Computed values

| crystal | space group | experimental value | functional | result |
|---|---|---|---|---|
| Sc2Co3Ga | R-3m | - | r²SCAN | magnetisation 0.50 T; spin polarisation at Fermi level -29 % |
| ferrobustamite (Ca5FeSi6O18) | - | - | r2SCAN+U | magnetisation 0.12 T |
| CrBe12 | #139 | saturation moment per atom 0.023 μB (Mn12Th type) | r²SCAN | magnetisation 0.21 T; spin polarisation at Fermi level -6 % |
| CoPt6Cu | Fm-3m | CoPt6Cu (alloy, Pm-3m): saturation moment per atom 0.35 μB (5 K, SQUID magnetization at 5 T) | r²SCAN | magnetisation 0.30 T; spin polarisation at Fermi level 10 % |
| Co4Rh | #87 | - | r²SCAN | magnetisation 1.77 T; spin polarisation at Fermi level -67 % |
| Rb2ScTe3O12 | #166 | - | r²SCAN | magnetisation 0.043 T; spin polarisation at Fermi level -99 % |
| Ti5NbAl6 | #71 | - | r²SCAN | magnetisation 0.005 T; spin polarisation at Fermi level -21 % |
| KCeUS4 | Imma | - | r2SCAN+rVV10 | magnetisation 0.11 T |
| Rb3AmO4 | #13 | - | r²SCAN | magnetisation 0.29 T |
| Rb5Np2F12 | #12 | - | r²SCAN | magnetisation 0.21 T; spin polarisation at Fermi level 100 % |
| Fe2Rh3Pd | #123 | - | r²SCAN | magnetisation 1.43 T; spin polarisation at Fermi level -52 % |
| Ca5Sn3O | #140 | - | r²SCAN | magnetisation 0.019 T; spin polarisation at Fermi level 28 % |